First-principles data

Experimentally, NiAs (P63/mmc) has a volume of 14.07 Å³/atom (diffraction). According to PBEsol, nickeline (NiAs) has a volume of 14.0 Å³ per atom.

At the PBE level, Ga2AlAs3 (space group P3m1) shows a volume of 23.7 Å³ per atom.

At the PBEsol level, La2FeCoO6 (space group No. 2) (+3% strain applied along the [100] axis) shows a volume of 11.3 Å³ per atom.

According to MACE-MPA-0+D3(BJ) (machine-learned potential), BaMgTi2O6 (space group No. 25) has a volume of 13.2 Å³ per atom.

According to PET-OMAD-S (machine-learned potential), KLaTi2O6 (space group No. 123) (+2% biaxial strain parallel to (001)) has a volume of 12.2 Å³ per atom.

At the r2SCAN level, cubic perovskite CaHfO3 (space group Pm-3m) (at 6 GPa) shows a volume of 13.1 Å³ per atom.

At the PBE level, In6PAs3Sb2 (space group No. 156) (-3.6% biaxial strain parallel to (0001)) shows a volume of 29.4 Å³ per atom.

According to PBE, ordered Cd0.75Zn0.25S (space group No. 156) (-2.4% biaxial strain parallel to (0001)) has a volume of 24.1 Å³ per atom.

According to PBEsol, Cs4HfPbCl12 (space group No. 166) has a volume of 31.1 Å³ per atom.

According to LDA, Zn2SSe (space group P3m1) has a volume of 20.6 Å³ per atom.

According to PET-MAD-S 1.6 (machine-learned potential), B2NP (space group P3m1) (+2% biaxial strain in the (11-20) plane) has a volume of 9.1 Å³ per atom.

At the PBE level, In3As2Sb (space group No. 44) (-2% strain applied along the [100] axis) shows a volume of 31.5 Å³ per atom.

In the lab, Y (P63/mmc) shows a volume of 33.01 Å³/atom (diffraction). At the MACE-MPA-0 (machine-learned potential) level, face-centered cubic Y shows a volume of 32.4 Å³ per atom.

Experimentally, unstrained MoP (P-6m2) has a volume of 14.35 Å³/atom (diffraction). At the PBE level, MoP (space group No. 194) (+3% strain applied along the [1-100] axis) shows a volume of 14.8 Å³ per atom.

At the PBE+D3(BJ) level, BiSb3Se2Te4 (space group No. 160) shows a volume of 30.1 Å³ per atom.

At the PET-OMAD-S (machine-learned potential) level, TiMoCu6 (space group No. 25) shows a volume of 12.4 Å³ per atom.